r²SCAN predicts that tetragonal TaAsO5 (P4/nmm, No. 129) ([110] axis strained uniaxially by -1.2%) (remark: without LO-TO splitting) has a top optical phonon of 1024 cm⁻¹.

LDA gives monoclinic InGaAl4N4P2 (Cm, No. 8) a density of states within about 0.4 eV of the Fermi level of 0.076 states/eV per atom.

HSE gives tetragonal Ta4AlGe (I422, No. 97) a density of states within about 0.4 eV of the Fermi level of 0.448 states/eV per atom.

HSEsol+SOC predicts that rhombohedral PbSnO3 (R-3, No. 148) has a volume of 17.4 Å³ per atom. When PbSnO3 (Fd-3m) is measured, the volume is 15.39 Å³/atom (diffraction).

r²SCAN predicts that trigonal KNaTeBr6 (P312, No. 149) ([11-20] axis strained uniaxially by +0.5%) has a lowest optical phonon at the zone centre (negative if imaginary) of 10.10 cm⁻¹, a mean electronic relative permittivity of 3.345 and a long-wavelength refractive index (mean over directions) of 1.829.

PET-MAD-S 1.6+D3(BJ) (machine-learned potential) gives monoclinic BaMgH2O2At2 (Cm, No. 8) (remark: doubtful: it relaxed to a cell whose proportions differ from the given one's by over 8%) a lowest optical phonon at the zone centre (negative if imaginary) of 34.61 cm⁻¹.

HSE predicts that tetragonal Hg3ZnSe4 (I-42m, No. 121) has an energy of formation of -0.45 eV per atom.

GGA-PBEsol gives tetragonal Sc3AgIn2 (P4/mmm, No. 123) a volume of 20.9 Å³ per atom.

SevenNet-0 (machine-learned potential) predicts that ScTiSnN (P-6m2) has a bulk modulus of 142 GPa.

HSE gives hexagonal Ta2N (P-31m, No. 162) a volume of 13.2 Å³ per atom.

HSE predicts that hexagonal ZrZnCu (P-6m2, No. 187) (same cell size and shape as ZrAuCu) has a density of states within about 0.2 eV of the Fermi level of 0.564 states/eV per atom and a mean Fermi velocity of 4.342 10⁵ m/s.

GGA-PBEsol gives rock salt CaO (+5.4% shear, axes [110] and [001]) an energy relative to the unstrained cell of 9.535 meV/atom and a shear stress of 4.180 GPa.

r²SCAN predicts that orthorhombic WNi2 (Immm, No. 71) (+1% isotropic strain within the (001) plane) has a lattice constant a of 2.659 Å, a lattice constant b of 3.642 Å, a lattice constant c of 7.601 Å, a density of 13.59 g/cm³, a mean distance to the nearest neighbour of 2.516 Å and a shortest distance from Ni to its first shell of neighbours of 2.516 Å.

HSE predicts that hexagonal WZrC2 (P-6, No. 174) (same cell size and shape as WTiC2) has a calculated band gap of 0.00 eV.

PET-OMat-S (machine-learned potential) predicts that rhombohedral RuNiSn4 (R-3m, No. 166) has an energy of formation of -0.13 eV per atom.

optB86b-vdW predicts that tetragonal Fr2AgSbBr2Cl4 (I4/mmm, No. 139) has a volume of 32.0 Å³ per atom.